Calculations on tetragonal TlInSe₂ with PET-OMAD-S (machine-learned potential) yield a volume of 27.1 Å³/atom. Experiment gives it a volume of 27.90 Å³/atom (diffraction). With PBE+D3(BJ), we obtain for β-SiC (-1.6% uniaxial strain along [110]) a volume of 10.2 Å³/atom. In the lab, unstrained SiC (F-43m) shows a volume of 10.35 Å³/atom (diffraction). With DFT-PBEsol, we obtain for WNbGeSi₃ (P4mm) a volume of 14.2 Å³/atom. With MACE-MPA-0 (machine-learned potential), we obtain for Ga₂AlP₂As (P3m1) a volume of 21.7 Å³/atom. Calculations on K₂AgP (Cmcm) with DFT-PBEsol yield a volume of 27.4 Å³/atom. Experiment gives K2AgP (Cmcm) a volume of 28.14 Å³/atom (diffraction). With DFT-PBEsol, we obtain for InGa₂AlP₄ (P4̄2m) a volume of 21.4 Å³/atom. With DFT-PBEsol, we obtain for AlB2-type YB₂ (P6/mmm) a volume of 11.8 Å³/atom. When it is measured, the volume is 11.98 Å³/atom (diffraction). Calculations on ordered Si₀.₅Ge₀.₂₅Sn₀.₂₅ (P4̄m2) (-1% biaxial strain in the (001) plane) with DFT (LDA) yield a volume of 23.2 Å³/atom. Calculations on Ga₂AlP₂Sb (I4̄m2) with DFT-r2SCAN yield a volume of 23.0 Å³/atom. With PET-OMAD-S (machine-learned potential), we obtain for antifluorite Sr₂Si a volume of 35.5 Å³/atom. Measurements on Sr2Si (Pnma) find a volume of 33.35 Å³/atom (diffraction). Calculations on wurtzite MgSe (P63mc) with rSCAN yield a volume of 26.3 Å³/atom. With DFT-PBE, we obtain for TaNi2 (I4/mmm) a volume of 13.3 Å³/atom. Measurements on it find a volume of 13.11 Å³/atom (diffraction). Calculations on beta-PbF₂ with optB88-vdW yield a volume of 17.9 Å³/atom. When it is measured, the volume is 18.02 Å³/atom (diffraction). Calculations on hcp Cd with PET-OMAD-S (machine-learned potential) yield a volume of 21.0 Å³/atom. When it is measured, the volume is 21.59 Å³/atom (diffraction). Calculations on MgZnTe2 (P3m1) with DFT-PBEsol yield a volume of 30.6 Å³/atom. Calculations on AuCu I with DFT-PBEsol yield a volume of 14.2 Å³/atom. Measurements on AuCu (P4/mmm) find a volume of 14.39 Å³/atom (diffraction). With DFT (LDA), we obtain for rock-salt PbSe (Fm-3m) a volume of 28.1 Å³/atom. Experiment gives it a volume of 28.71 Å³/atom (diffraction). Calculations on Al2PAs (P-4m2) with r2SCAN+rVV10 yield a volume of 21.5 Å³/atom. With PET-MAD-S 1.6 (machine-learned potential), we obtain for B2 ScCd (Pm-3m) a volume of 22.0 Å³/atom. Calculations on rock-salt LiH (at 20 GPa) with PET-OMAD-S (machine-learned potential) yield a volume of 5.6 Å³/atom. In experiments on LiH (Fm-3m) at ambient pressure, the volume is 8.45 Å³/atom (diffraction). Calculations on C54 TiSi2 (Fddd) (at 8 GPa) with DFT-PBEsol yield a volume of 13.1 Å³/atom. Experimentally, TiSi2 (Fddd) at ambient pressure has a volume of 14.14 Å³/atom (diffraction). With LAK, we obtain for L12 HfAl₃ (Pm3̄m) a volume of 17.0 Å³/atom. With SCAN, we obtain for zinc-blende InAs a volume of 28.2 Å³/atom. Experimentally, it has a volume of 27.79 Å³/atom (diffraction). Calculations on GaBAs2 (P-4m2) (-1.2% biaxial strain in the (001) plane) with DFT (LDA) yield a volume of 17.2 Å³/atom.